| Crystal | Space group | Case | experiment | Method | Remark | Result |
|---|---|---|---|---|---|---|
| ferroelectric KH2AsO4 | - | - | KH2AsO4 (I-42d): formation enthalpy -271.2 kcal/mol (298 K) | r²SCAN | - | heat of formation -1.5 eV atom⁻¹ |
| Sr3CdO4 | No. 221 | - | - | r²SCAN | - | calculated Eg^dir 1.20 eV |
| farringtonite Mg3(PO4)2 | P21/c | - | - | r²SCAN | - | net spin moment 0.0 μB per atom |
| CCTO (CaCu3Ti4O12) | - | (211) face | - | r²SCAN | - | surface energy σ 1.4 J/m² |
| SrLaIn | No. 62 | - | - | r²SCAN | - | ρ 5.40 g/cc; signed distance to the hull of all other phases (positive above) -26 meV/atom; energy of cohesion 3.21 eV atom⁻¹; total density of states (TDOS) at EF 0.10 per eV per atom |
| Sr3GeO | No. 62 | - | - | AMSET (on r2SCAN's bands) | - | electron mobility (μe) of the cell's absorber 129.0 cm²/Vs; hole mobility in the cell 83.2 cm²/Vs |
| Ag2HgSiSe2S2 | No. 5 | - | - | HSE06 | - | calculated Eg^dir 1.42 eV; calculated energy gap including spin-orbit interaction 1.24 eV |
| Mn3FeAl4 | No. 139 | (301) face | - | r²SCAN | - | surface energy σ 1.9 J/m² |
| MoRhP | No. 62 | (100) face | - | r²SCAN | - | E_vac − EF 4.8 eV |
| TaVP | No. 62 | - | - | the RPA on the bulk modulus (on r2SCAN's orbitals) | - | bulk modulus in the random-phase approximation 231 GPa |
| Li4B2O5 | No. 15 | - | - | r2SCAN+rVV10 | - | mean atomic volume 9 Å³/atom |
| inverse trirutile V2WO6 | - | - | - | spin-polarised G₀W₀@HSE06 | - | separation between the conduction band edge and the lowest unoccupied d level in G₀W₀ starting from HSE06 0.00 eV |
| pyrochlore Gd2Ru2O7 | - | (211) face | - | r²SCAN | - | surface energy σ 1.7 J/m² |
| Er2Cu(SO4)2(TeO3)2 | No. 2 | - | - | r2SCAN+U | - | heat of formation -2.1 eV atom⁻¹ |
| InV2O5 | No. 63 | - | - | r2SCAN+U | - | rigidity modulus 65 GPa; elastic modulus 174 GPa |
| Ba3NiSb2O9 | No. 164 | - | - | r²SCAN | - | bulk modulus B0 142 GPa |
| Zn2PBr | No. 122 | - | - | r²SCAN | - | heat of formation -0.6 eV atom⁻¹ |
| Mg4Rh3Au | No. 139 | - | - | r²SCAN | - | mean atomic volume 15 Å³/atom |
| Sc5Te2 | Cmcm | - | - | r²SCAN | the magnetic order is undecided | net spin moment 0.2 μB per atom |
| CoAl2O4 | Fd-3m | - | - | r2SCAN+U | - | bulk modulus B0 211 GPa |
| Ba2MnTiO6 | No. 166 | - | - | r2SCAN+U | - | heat of formation -3.0 eV atom⁻¹ |
| BiInS3 | No. 11 | - | BiInS3 (Pnma): band gap 1.3 eV (film, 500 nm, optical absorption) | G₀W₀@HSE06 | - | lowest direct HSE06+G0W0 bandgap 2.09 eV; minimum direct gap minus fundamental gap (G0W0 on HSE06) 0.15 eV |
| AgCdVO4 | No. 63 | - | - | HSE06 | - | calculated energy band gap 3.3 eV |
| MnTe | No. 216 | - | - | derived from the RPA on the spins' coupling (on r2SCAN+U's orbitals) | - | energy gain of the best antiparallel spin arrangement over parallel alignment in the random phase approximation 57 meV per magnetic atom |
| ThTe | Pm-3m | - | - | r2SCAN+rVV10 | - | calculated energy band gap 0.0 eV |
| Y3NiAlS7 | No. 173 | - | - | r²SCAN | - | bulk modulus B0 68 GPa |
| Mg2C3 | No. 12 | - | - | diffusion Monte Carlo on cohesion (with LDA's fixed nodes) | - | atomisation energy per atom calculated with diffusion QMC 5.04 eV atom⁻¹ |
| Fe2GaAl | No. 47 | (011) face | - | r²SCAN | - | surface energy σ 1.5 J/m² |
| MnNi5 | Cmmm | - | - | r²SCAN | - | mean atomic volume 11 Å³/atom |
| Fe3Ge | Pm-3m | - | ordered moment 2.2 μB (for Fe, magnetization and Mossbauer spectroscopy), saturation moment per atom 1.65 μB (cubic L1_2 (ε1), 0 K) | r²SCAN | - | highest magnetic moment on any atom 2.73 μB; Js 1.85 T; absolute value of the spin polarization at EF 19 %; lowest energy among non-FM spin configurations, referenced to FM 157 meV per magnetic atom |
| B19 MoIr | Pmma | - | - | r²SCAN | - | net spin moment 0.0 μB per atom |
| Li9Ni4Sn11 | No. 65 | - | - | r²SCAN | - | heat of formation -0.3 eV atom⁻¹ |